Task: estimate the PBEsol result for Ge incorporated on the Sn sublattice (site 2 of 5) in NaSn2 (space group C2/m) (sublattice concentration 1/16).
Answer: length of lattice vector a 13.30 Å, lattice parameter b 6.821 Å, length of lattice vector c 15.40 Å, average distance from the dopant site to its 4 nearest neighbors 2.762 Å and volume change per atom -1.713 %

Q: What does PBE0@PBE give for NaLiNb2O6 (space group R3)?
A: The calculated largest gap near EF is 5.834 eV and the calculated electronic gap between occupied and empty levels is 5.834 eV.

Task: estimate the PBE+D3(BJ) result for CuPt-ordered GaP0.5As0.5.
Answer: cell volume per atom 21.9 Å3/atom

Q: What does r2SCAN give for Sn incorporated on the P sublattice in SrCuP (space group P63/mmc) (sublattice concentration 1/8)?
A: The mean density of states in a window of roughly ±0.4 eV centred on EF is 0.144 states/eV per atom.

Q: What does PBE+D3(BJ) give for a neutral Cl vacancy (site 2 of 2) in AlCl3 (space group C2/m) (biaxially strained by +2.4% in the (001) plane, supercell of 32 atoms, chlorine-rich)?
A: The E_form is 4.23 eV.

Task: estimate the PBE result for the AgAl(11-20) surface (space group R-3m) (film 5.8 angstroms in thickness).
Answer: mean density of states in a window of roughly ±0.2 eV centred on EF 0.321 states/eV per atom

Q: What does rev-vdW-DF2 give for Sb substituting for S (site 1 of 4) in TaMoS4 (space group P-3m1) (1 in 24) (remark: doubtful: the average over energy may be far from the value at the Fermi level itself, and can even change the other way)?
A: The mean density of states in a window of roughly ±0.4 eV centred on EF is 0.301 states/eV per atom.

Task: estimate the PBEsol result for a neutral Ge-on-Sn antisite in Sn2GeSiO8 (space group C2) (24-atom cell).
Answer: calculated largest gap near EF 2.813 eV and calculated electronic gap between occupied and empty levels 2.813 eV

Q: What does r2SCAN give for Pb10S8TeSe (space group P-1) (remark: doubtful: it includes the strain energy of another functional's geometry)?
A: The mixing energy relative to Pb5S4Se and Pb5S4Te in the C2/m structure is 2.172 meV atom⁻¹.

Task: estimate the HSE06@PBE result for the K2Be2AsP(11-20) surface (space group P-6m2) (film 5.7 angstroms in thickness).
Answer: E_vac − E_VBM 4.34 eV

Q: What does TPSS give for InGa3As3Sb (space group Cm)?
A: The calculated Eg is 0.00 eV.

Q: What does LDA give for the (0001) surface of ScAu3 (space group P63/mmc) (12.0 Å film) (remark: doubtful)?
A: The mean density of states in a window of roughly ±0.2 eV centred on EF is 0.662 states/eV per atom.

Q: What does mBJ give for Li2GaInO4 (space group C2221)?
A: The hole effective mass mh* harmonically averaged over directions is 2.071 m₀.

Q: What does LDA give for a neutral P vacancy (next to 1 Ga and 3 In) in In2GaAlP4 (space group R3m) (32-atom cell) (remark: doubtful)?
A: The net spin magnetic moment per cell is 0.000 μB and the maximum site-projected spin moment is 0.000 μB.

Q: What does LAK give for a neutral Se vacancy (site 2 of 2) in Hg6SSe2Te3 (space group P3m1) (36-atom simulation cell) (remark: doubtful)?
A: The net spin magnetic moment per cell is 0.222 μB and the maximum site-projected spin moment is 0.046 μB.

Q: What does LDA give for the Ga3P2As(11-20) surface (space group P3m1) (film 7.7 angstroms in thickness)?
A: The E_vac − E_CBM is 4.39 eV.

Task: estimate the PBEsol result for the Co2NiSi6(100) surface (space group Immm) (film 5.7 angstroms in thickness).
Answer: work function 4.95 eV

Task: estimate the HSE03 result for chalcopyrite-type ZnSnSb2.
Answer: calculated Eg 0.43 eV
Experimentally, it has a band gap of 0.4 eV.

Task: estimate the r2SCAN result for V2MnCo (space group P4/mmm) (remark: doubtful).
Answer: calculated Eg 0.00 eV

Q: What does PET-OMat-S (machine-learned potential) give for a neutral Mg-on-Pr antisite in Mg2Pr (space group Fd-3m) (24-atom cell, Mg-rich growth conditions)?
A: The E_form is 0.05 eV.

Q: What does RPBE give for a film with its surfaces parallel to the (10-10) planes of LiAuSn (thickness: approx. 8 Å)?
A: The work function is 4.39 eV.

Q: What does LDA give for the ordered Cd0.5Hg0.5Te(11-20) surface (space group P3m1) (film 9.2 angstroms in thickness) (remark: doubtful: it includes the strain energy of another functional's geometry)?
A: The surface energy γ is 0.26 J/m².

Q: What does r2SCAN give for wurtzite CdTe (space group P63mc)?
A: The calculated minimum vertical band gap is 1.211 eV.
Experimentally, CdTe (wurtzite, P63mc) has a band gap of 1.53 eV (nanostructure, micro-photoluminescence).

Task: estimate the HSE06@PBE result for the (001) surface plane of thenardite (Na2SO4) (space group Fddd) (film 15.6 angstroms in thickness).
Answer: calculated Eg 6.49 eV

Q: What does PBEsol give for a neutral Na vacancy in CsRbNaScF6 (space group F-43m) (40-atom simulation cell)?
A: The net spin magnetic moment per cell is 1 μB and the maximum site-projected spin moment is 0.072 μB.

Q: What does PBE+D3 give for Rb2SnBr3Cl3 (space group Fmm2) (remark: doubtful)?
A: The hole effective mass mh* harmonically averaged over directions is 1.383 m₀.

Q: What does MS2 give for the (001) surface of scheelite-type CaMoO4 (space group I41/a) (5.8 Å film)?
A: The E_vac − E_VBM is 7.61 eV.

Task: estimate the PET-OMat-S (machine-learned potential) result for a neutral Pt vacancy (next to 3 S and 3 Te) in Pt2SSe2Te (space group P3m1) (relative to the pure elements, supercell of 24 atoms) (remark: doubtful: it includes the strain energy of another functional's geometry).
Answer: E_form 2.47 eV

Task: estimate the PBEsol result for a neutral N vacancy (site 3 of 4) in Sc6InN7 (space group R-3m) (42-atom simulation cell).
Answer: avg. 1NN radial relaxation around the defect (+ outward, − inward) 0.099 Å and maximum host-atom displacement 0.102 Å

Task: estimate the PBEsol result for AgCuSn (space group I4/mmm).
Answer: length of lattice vector a 3.977 Å, length of lattice vector c 13.25 Å, mass density 9.196 g/cm3, average nearest-neighbor distance ⟨dNN⟩ 2.613 Å and minimum atomic pair distance r_min 2.578 Å

Task: estimate the r2SCAN result for a neutral Ge vacancy (site 4 of 4) in Ge4Si3C (space group R3m) (relative to the pure elements, supercell of 32 atoms).
Answer: E_form 2.16 eV

Q: What does PET-MAD-S 1.6 (machine-learned potential) give for TiWCN (space group P3m1)?
A: The Voigt–Reuss–Hill shear modulus is 198.8 GPa, the Young's modulus (Voigt–Reuss–Hill average) is 477.5 GPa, the stiffness matrix element C11 is 526.3 GPa, the stiffness matrix element C12 is 125.5 GPa, the stiffness matrix element C13 is 111.3 GPa and the stiffness matrix element C33 is 651.9 GPa.